HSE06@PBE gives MgO (No. 225) a calculated bandgap of 6.52 eV. In the lab, it shows a band gap of 7.8 eV (rock-salt, approximate). DFT-LDA gives Zn3SiO5 (P4/nmm) (+1% biaxial strain in the (001) plane) an electron effective mass of 0.27 m_0. DFT (PBEsol) predicts that ordered Hf0.25Zr0.75O2 (No. 25) (+1.2% strain applied along the [001] axis) has a calculated bandgap of 4.14 eV. DFT (PBEsol) predicts that MnPd2 (No. 62) has a DOS near E_F (about ±0.4 eV) of 0.546 states/eV per atom and a highest spin magnetic moment among all atomic sites of 3.765 μ_B. In the lab, it shows an ordered moment of 4 μB (orthorhombic, powder, for Mn, sample with 32 at% Mn, neutron diffraction). DFT (PBE) predicts that Ga6P4SbAs (Cm) has a direction-averaged hole mass m_h (harmonic mean) of 0.159 m_0. MACE-MPA-0+D3(BJ) (machine-learned potential) predicts that ordered Ge0.5Si0.5N (No. 156) (remark: without LO-TO splitting) has a highest Γ-point phonon frequency of 728 cm-1. GFN1-xTB (tight binding) gives rock-salt TiC (No. 225) (ε_biax = +1% in the (111) plane) (remark: without LO-TO splitting) a highest Γ-point phonon frequency of 367 cm-1. DFT (PBE) predicts that Ga5AlN6 (R3) (+1.6% uniaxial strain along [0001]) has a calculated bandgap of 1.94 eV. optB88-vdW predicts that ordered W0.75Mo0.25S1.5Se0.5 (No. 156) (+1.5% strain applied along the [11-20] axis) has an electron effective mass of 0.67 m_0. MACE-MPA-0 (machine-learned potential) predicts that MgZnO2 (P3m1) has a V/N of 12.3 Å³ per atom. LAK predicts that NiCu (No. 65) (remark: doubtful) has a DOS near E_F (about ±0.2 eV) of 0.830 states/eV per atom. DFT (PBEsol) gives MnCo3 (No. 221) a density ρ of 9.488 g/cc, a mean distance to the closest neighbouring atom of 2.429 Å, a lattice parameter a of 3.436 Å and a Mn-site bond length averaged over the 12 nearest neighbours of 2.429 Å. PET-MAD-S 1.6 (machine-learned potential) gives wurtzite GaN (ε_biax = +2% in the (0001) plane) a V/N of 11.7 Å³ per atom. Measurements on unstrained GaN (P63mc) find a volume of 11.52 Å³/atom (diffraction). r2SCAN meta-GGA gives LiAgF2 (No. 166) a static relative permittivity of 8.1. DFT (PBEsol) predicts that a two-dimensional (2D) nanosheet of ordered ZrS1.5Se0.5 (isotropic in-plane strain of +1.6%) has a CBM depth below vacuum of 5.75 eV. DFT (PBEsol) gives cubic Rb3Bi a formation energy of -0.34 eV/atom. vdW-DF-C09 predicts that Ni8In3Bi (No. 187) has a formation energy of 0.07 eV/atom. DFT-LDA predicts that WReS3Se (P3m1) has a DOS near E_F (about ±0.2 eV) of 0.507 states/eV per atom, a spin polarisation near the Fermi level of 11.07 % and a highest spin magnetic moment among all atomic sites of 0.399 μ_B. DFT (PBEsol) gives AlSb (F-43m) (+3% biaxial strain in the (111) plane) a strain energy E_s of 17.83 meV atom⁻¹ and a mean in-plane normal stress in the tension-positive convention of 3.141 GPa. SevenNet-l3i5 (machine-learned potential) gives ordered InGa0.5Al0.5O3 (No. 187) a compression modulus of 171 GPa. PET-OMat-S (machine-learned potential) gives ordered TiGe0.5Si1.5 (No. 5) ((001) biaxial strain, ε_∥ = -4.5%, ε_⊥ = 0) a strain energy E_s of 62.33 meV atom⁻¹ and a mean in-plane normal stress in the tension-positive convention of -17.10 GPa. r2SCAN meta-GGA gives ordered Ba0.5Ca0.5HfO3 (No. 123) (remark: doubtful) a direction-averaged hole mass m_h (harmonic mean) of 1.277 m_0. r2SCAN meta-GGA predicts that cubic perovskite SrNbO3 (remark: doubtful) has a DOS near E_F (about ±0.2 eV) of 0.236 states/eV per atom. DFT (PBEsol) predicts that NaNbO3 (No. 160) (+0.8% strain applied along the [0001] axis) has an electron effective mass of 0.82 m_0.